sodium metaniobate (NaNbO3) [No. 160], +1.2% biaxial strain in the (11-20) plane; r2SCAN; calculated band gap 2.81 eV; vs measured: unstrained NaNbO3 (orthorhombic perovskite, Pbcm): band gap = 3.45 eV
SnPbSTe [No. 160]; PBEsol (remark: doubtful: the gap is so narrow that the bands may be crossed or inverted); calculated band gap 0.09 eV
Sr2MnNiO6 [P4/mmm]; revPBE; calculated band gap 0.00 eV
Zn2SSe [No. 115]; HSE06@PBE; calculated band gap 2.53 eV
Na2Hg2CSe [P-6m2]; r2SCAN; calculated band gap 0.00 eV
BaLaCo2O6 (barium lanthanum cobalt oxide) [No. 123], +2% biaxial strain in the (001) plane, other dimensions held; PBEsol; calculated band gap 0.00 eV
SnSi2O6 [No. 21], +0.8% biaxial strain in the (001) plane; HSE06@PBE; calculated band gap 5.16 eV
ThWB4 (thorium tungsten boride) [No. 65]; r2SCAN; calculated band gap 0.00 eV
Ga3AlO6 (gallium aluminum oxide) [No. 8], +1.2% uniaxial strain along [100]; r2SCAN; calculated band gap 3.34 eV; vs measured: Al0.5Ga1.5O3 (alloy, monoclinic beta, C2/m): band gap = 5.15 eV (film, XPS energy loss onset)
3C-germanium carbide; HSE06; calculated band gap 2.61 eV
Sn2CGe [No. 156], -1% uniaxial strain along [0001]; r2SCAN; calculated band gap 0.00 eV
CdB2I8 [No. 164]; HSE06@PBE; calculated band gap 1.31 eV
boron nitride (BN) [No. 216]; GW (G0W0@PBE); calculated band gap 6.07 eV; vs measured: band gap = 6.4 eV (zincblende, 300 K)
CoPdGe (cobalt palladium germanide) [No. 189], on the lattice of IrPdGe; LDA; calculated band gap 0.00 eV
Sn2WMoS8 [Pmm2]; rev-vdW-DF2; calculated band gap 0.00 eV
PbGeSeS3 [No. 1]; PBEsol; calculated band gap 0.66 eV
SnSi3S8 [No. 5], +1.8% shear strain between [010] and [001]; r2SCAN; calculated band gap 2.65 eV
ScInN2 [R-3m]; GW (G0W0@PBE); calculated band gap 2.65 eV
Pt-Cu-Sn compound PtCuSn2 [No. 58], +3% biaxial strain in the (001) plane, other dimensions held; LDA; calculated band gap 0.00 eV
ScBi2AlO6 (scandium bismuth aluminum oxide) [No. 146]; HSE03; calculated band gap 2.52 eV
Pb2TiSnO6 (lead titanium tin oxide) [No. 123]; HSE06; calculated band gap 3.48 eV
Ta3NbSe16I2 [F222]; PBE; calculated band gap 0.20 eV
tin dibromide (SnBr2) [No. 62]; r2SCAN+rVV10; calculated band gap 2.91 eV; vs measured: band gap = 3.4 eV
NaSi2N3 [Cmc21], -0.8% uniaxial strain along [010]; PBEsol+D3; calculated band gap 4.29 eV